formula; space group; system; observed; theory; volume per atom [Å³/atom]
SnMg₄Se₂Te₃; R3m; -; -; HISS+SOC; 25.0
D019 InNi₃; -; -; -; r2SCAN-L; 12.9
ZnLa₂Ca; P4mm; -; -; r2SCAN; 32.1
NbWGe2Si2; P4mm; -; -; r2SCAN; 14.8
Ag₂CaSiSTe₃; Cm; -; -; BEEF-vdW; 31.0
Re; Pm-3n; -; Re (P63/mmc): volume = 14.71 Å³/atom (diffraction); AM05; 14.7
zinc-blende cadmium(II) sulfide; -; -; volume = 24.81 Å³/atom (diffraction); r2SCAN; 25.5
ordered AlP₀.₆Sb₀.₄; R3m; -; -; mBEEF; 23.7
Ca2IrCuC; P4/mmm; -; -; r2SCAN; 19.6
PdMoGe; P6̄2m; -; -; r2SCAN+SOC; 15.1
Au₃V₂Nb; P4/mmm; -; -; rVV10; 16.7
AgSrO₂; P4/mmm; -; -; HSE06; 14.9
MgK₂GeCl₆; R3̄; -; -; r2SCAN; 26.0
Zn₃PbSe₃Te; P3m1; -; -; r2SCAN; 27.2
ScNbFe4; F-43m; -; -; PBEsol; 13.0
Ca₂N₂F; C2/c; ε_biax = -1% in the (001) plane; -; PET-OMat-S (machine-learned potential); 14.9
CuTiZr₂; P4/mmm; -; -; AM05; 18.1
Ti₂ZrO₆; Cm; P = 7.5 GPa; -; PBEsol; 11.0
CsCl-type potassium hydride; Pm3̄m; ε_biax = -1.2% in the (001) plane; unstrained KH (Fm-3m): volume = 23.15 Å³/atom (diffraction); HSE06; 19.0
Au₂CuY; P4/mmm; -; -; r2SCAN; 19.1
Ga₃ZnLa; I4̄m2; -; -; BEEF-vdW; 20.7
PbLi₂S₃; Imm2; -; -; r2SCAN; 22.9
WV2C3; Amm2; -; -; PBEsol; 9.5
TlGe₂Sb; I4̄2d; -; -; SevenNet-l3i5 (machine-learned potential); 30.9